{"compound": "TaVN2(11-20)", "space_group": "#187", "system": "4.3-Å-thick slab", "method": "PBE", "surface energy [J/m²]": 2.96}
{"compound": "Sb2SeTe2", "space_group": "#166", "method": "LDA", "volume [Å³ per atom]": 29.4}
{"compound": "GaAlAsBi(11-20)", "space_group": "#160", "system": "12.6-Å-thick slab", "method": "LDA", "theoretical smallest direct gap [eV]": 0.285}
{"compound": "InAl3B2As6", "space_group": "#1", "method": "MACE-MPA-0 (machine-learned potential)", "volume [Å³ per atom]": 21.2}
{"compound": "K4CdP2", "space_group": "R-3m", "method": "r2SCAN", "lattice constant a [Å]": 5.683, "lattice constant c [Å]": 27.09, "density [g/cm³]": 2.174, "mean distance to the nearest neighbour [Å]": 2.914, "mean distance from P to its nearest neighbour [Å]": 2.395, "measured": "a = 5.681 Å (single crystal, single-crystal X-ray diffraction)"}
{"compound": "ZrTiSi4", "space_group": "C2/m", "method": "PBEsol", "lattice constant a [Å]": 15.74, "lattice constant b [Å]": 3.607, "lattice constant c [Å]": 7.217, "density [g/cm³]": 4.587, "mean distance to the nearest neighbour [Å]": 2.515, "β of the conventional cell [°]": 117.3}
{"compound": "TiPdSi2", "space_group": "Pmn21", "system": "(100) surface, 5.9 Å film", "method": "PBEsol", "theoretical band gap [eV]": 0.00}
{"compound": "Ta2NbP3", "system": "thin (10-10)-oriented layer, ~10 Å thick ({11-20} of the parent hexagonal lattice), outermost Ta replaced by Zr", "method": "r2SCAN+rVV10", "density of states within about 0.2 eV of the Fermi level [states/eV per atom]": 0.657}